## ZnAl2Se4 in I-4
GGA-PBEsol results
E<sub>f</sub>: -0.8 eV atom⁻¹

## wurtzite boron monophosphide in #186
GGA-PBEsol results
transverse wave speed c<sub>T</sub> in a polycrystalline solid: 7.390 km s⁻¹
elastic Debye temperature θ<sub>D</sub>: 1067 K
experiment: BP (F-43m): Debye temperature 985 K

## half-Heusler NiHfSi
PET-OMat-S (machine-learned potential) results
lowest zone-center optical phonon frequency (negative if imaginary): 241.6 cm-1

## Cu3Au-type Ir<sub>3</sub>Hf
GGA-PBEsol results
remark: without LO-TO splitting
highest-frequency Γ mode without LO–TO splitting: 179 cm-1

## LaRu2Ge2 in I4/mmm
GGA-PBE results
DOS within ~0.2 eV of E<sub>F</sub>: 0.493 states/eV per atom

## rock-salt SrO in Fm-3m, -1% biaxial strain in the (111) plane
PBEsol+D3 results
mean atomic volume: 16 Å3/atom
experiment: unstrained SrO (Fm-3m): volume 17.01 Å³/atom (diffraction)

## rock-salt BaS in Fm-3m, at 2 GPa
GGA-PBEsol results
Hill-averaged Poisson ratio: 0.283
speed of sound (longitudinal, polycrystalline): 4.498 km s⁻¹
transverse wave speed c<sub>T</sub> in a polycrystalline solid: 2.475 km s⁻¹
elastic Debye temperature θ<sub>D</sub>: 262.4 K

## TiWN (titanium tungsten nitride) in #156
GGA-PBEsol results
E<sub>f</sub>: -0.9 eV atom⁻¹

## hcp Re in P63/mmc, -2.4% biaxial strain in the (0001) plane
GGA-PBE results
mean atomic volume: 14 Å3/atom
experiment: unstrained Re (P63/mmc): volume 14.71 Å³/atom (diffraction)

## LiBeAs (lithium beryllium arsenide) in #129, using the LiBeP cell parameters
GGA-PBEsol results
mean distance to the closest neighbouring atom: 2.361 Å
mean As-site bond distance (CN = 4): 2.276 Å

## zinc monoxide in #216, +2.4% uniaxial strain parallel to [110]
GGA-PBEsol results
average electron effective mass: 0.12 m0
experiment: unstrained ZnO (P63mc): electron mass 0.3 m_e

## B<sub>3</sub>As<sub>2</sub>Bi in #156
GGA-PBEsol results
calculated bandgap: 0.2 eV